Calculated properties

h-MnHoO₃; r2SCAN+D4 (remark: 4f moments left out); total magnetic moment per atom: 0.27 μ_B/atom
Mn₂Ti Laves phase; LDA; total magnetic moment per atom: 0.00 μ_B/atom
beta-FeSi₂; B3LYP; total magnetic moment per atom: 0.00 μ_B/atom
Heusler SnTiCo₂ (Fm3̄m); vdW-DF3-opt2; total magnetic moment per atom: 0.50 μ_B/atom [experiment: saturation moment per atom = 0.4925 μB (L2_1 Heusler, 5 K, SQUID magnetometry)]
orthorhombic NiLa₃ (Pnma); optB88-vdW; total magnetic moment per atom: 0.00 μ_B/atom
orthorhombic Co₂SiO₄ (Pnma); revPBE (remark: in its own antiferromagnetic order); total magnetic moment per atom: 0.00 μ_B/atom
spinel Cr₂HgS₄; r2SCANh; total magnetic moment per atom: 0.86 μ_B/atom [experiment: saturation moment per atom = 0.8571 μB (2 K, SQUID magnetometry)]
rutile-type MnF₂; r2SCAN+U (remark: in its own antiferromagnetic order); total magnetic moment per atom: 0.00 μ_B/atom
CsCeCdSe3 (Cmcm); AM05; total magnetic moment per atom: 0.17 μ_B/atom
CeRu2Si2 (I4/mmm); BEEF-vdW; total magnetic moment per atom: 0.00 μ_B/atom
Mo; vdW-DF-cx; total magnetic moment per atom: 0.00 μ_B/atom
B2 NiTi (Pm3̄m); OFR2; total magnetic moment per atom: 0.00 μ_B/atom